Calculated properties

Within DFT (LDA), Fe2RhCo (Cmmm) is found to have a DOS within ~0.2 eV of EF of 1.141 states/eV per atom, a spin polarisation near the Fermi level of -56.44 % and a largest on-site spin moment of 2.813 Bohr magnetons.
Within DFT-PBE, MgCuPBr (P4/mmm) is found to have a DOS within ~0.2 eV of EF of 0.623 states/eV per atom and a Fermi-surface average of vF of 4.124 10⁵ m/s.
Within optB88-vdW, Li2PbNAs (P4/mmm) (+1% biaxial strain in the (001) plane) is found to have a DOS within ~0.2 eV of EF of 0.668 states/eV per atom, an energy relative to the unstrained structure of 1.468 meV atom⁻¹ and a half-trace of the in-plane stress tensor (compression negative) of 1.352 GPa.
RuRhNi (I4mm) was studied in DFT (LDA), where its DOS within ~0.2 eV of EF equals 1.345 states/eV per atom and its Fermi-surface average of vF equals 3.464 10⁵ m/s.
Within SCAN, a sheet of ReSSe is found to have a DOS within ~0.2 eV of EF of 0.398 states/eV per atom.
Within DFT-PBEsol, Mn2AlB2 MAB phase (Cmmm) is found to have a DOS within ~0.2 eV of EF of 0.541 states/eV per atom, a spin polarisation near the Fermi level of 19.07 % and a largest on-site spin moment of 0.347 Bohr magnetons. In experiments on it, the ordered moment is 0.71 μB (for Mn, 1.6 K, neutron powder diffraction).
Within PBE+D3(BJ), rhombohedral In4GaSb5 (R3m) (at 6 GPa) (remark: doubtful) is found to have a DOS within ~0.2 eV of EF of 0.022 states/eV per atom.
tetragonal CdPbBi2 (P-4m2) (on the lattice of CdGeBi2) was studied in DFT (LDA), where its DOS within ~0.2 eV of EF equals 0.554 states/eV per atom.
HfTiMo2Si4 (Pmm2) was studied in DFT-r2SCAN, where its DOS within ~0.2 eV of EF equals 0.477 states/eV per atom.
YCoGa5 (P4/mmm) was studied in DFT (LDA), where its DOS within ~0.2 eV of EF equals 0.307 states/eV per atom.
Within DFT-r2SCAN, orthorhombic AuTe2I (Pmma) (+1.5% shear strain between [010] and [100]) (remark: doubtful) is found to have a DOS within ~0.2 eV of EF of 0.100 states/eV per atom.
tetragonal CaHgSn2 (P4/mmm) was studied in optB88-vdW, where its DOS within ~0.2 eV of EF equals 0.476 states/eV per atom.
Within DFT-PBEsol, hexagonal LaRh3Ga2 (P6/mmm) (+2% biaxial strain in the (0001) plane) (remark: doubtful: the k-mesh, or the interpolation on it, may be too coarse) is found to have a DOS within ~0.2 eV of EF of 0.547 states/eV per atom.
orthorhombic Ag6SnSb (Pmm2) (+1% biaxial strain in the (001) plane) was studied in DFT-PBE, where its DOS within ~0.2 eV of EF equals 0.256 states/eV per atom and its half-trace of the in-plane stress tensor (compression negative) equals 0.910 GPa.
MnP-type zirconium monotelluride (Pnma) (+1% uniaxial strain along [100]) was studied in DFT-PBEsol, where its DOS within ~0.2 eV of EF equals 0.400 states/eV per atom.
hexagonal YRu3Si2 (P6/mmm) (-3% biaxial strain in the (0001) plane, other dimensions held) was studied in DFT-PBE (remark: doubtful: the k-mesh, or the interpolation on it, may be too coarse), where its DOS within ~0.2 eV of EF equals 0.890 states/eV per atom.
TiAl5 (C2/m) was studied in DFT-PBE, where its DOS within ~0.2 eV of EF equals 0.529 states/eV per atom.
tetragonal La2FeAlO6 (P4/mmm) was studied in DFT (LDA), where its DOS within ~0.2 eV of EF equals 0.262 states/eV per atom and its spin polarisation near the Fermi level equals -56.73 %.
delta-AuSn (+2% uniaxial strain along [11-20], other dimensions held) was studied in LAK, where its DOS within ~0.2 eV of EF equals 0.339 states/eV per atom, its Fermi-surface average of vF equals 11.47 10⁵ m/s, its energy relative to the unstrained structure equals 2.142 meV atom⁻¹ and its stress along the uniaxial loading direction (positive for tension) equals 1.362 GPa.
rhombohedral ScRuFe2O6 (R3) was studied in DFT-PBE, where its DOS within ~0.2 eV of EF equals 0.428 states/eV per atom, its spin polarisation near the Fermi level equals -77.69 % and its largest on-site spin moment equals 3.609 Bohr magnetons.
Within DFT-PBEsol, orthorhombic CaZn4Cu (Cmmm) (+0.75% biaxial strain in the (001) plane) is found to have a DOS within ~0.2 eV of EF of 0.431 states/eV per atom and a half-trace of the in-plane stress tensor (compression negative) of 1.119 GPa.
Within DFT-PBEsol, rock salt tin monophosphide (Fm-3m) is found to have a DOS within ~0.2 eV of EF of 0.316 states/eV per atom, a Fermi-surface average of vF of 14.05 10⁵ m/s and a total energy with respect to the P-3m1 structure of -68.21 meV atom⁻¹.
cubic Li3Ag (Fm-3m) was studied in DFT-PBE, where its DOS within ~0.2 eV of EF equals 0.375 states/eV per atom, its Fermi-surface average of vF equals 7.597 10⁵ m/s and its total energy with respect to the P63/mmc structure equals -5.63 meV atom⁻¹.
Within DFT (LDA), hexagonal TiAl (titanium monoaluminide) (P-6m2) (-1% biaxial strain in the (0001) plane) is found to have a DOS within ~0.2 eV of EF of 1.145 states/eV per atom, a Fermi-surface average of vF of 3.121 10⁵ m/s, an energy relative to the unstrained structure of 1.637 meV atom⁻¹ and a half-trace of the in-plane stress tensor (compression negative) of -2.309 GPa.